| formula | symmetry | system | experimental value | method | result |
|---|---|---|---|---|---|
| Na2Be3S4 | P-6m2 | - | - | PBE+D3 | average ε∞ 3.772; polarization-averaged long-wavelength refractive index 1.942; birefringence (ne − no) -0.327 |
| Cd1 Mo1 O6 Te1 | P-421m | biaxial ε∥ = -4.5%, (001) plane | unstrained Cd1 Mo1 O6 Te1 (P-421m): volume = 14.07 Å³/atom (293 K, diffraction) | rev-vdW-DF2 | mean atomic volume 13.4 Å³ per atom |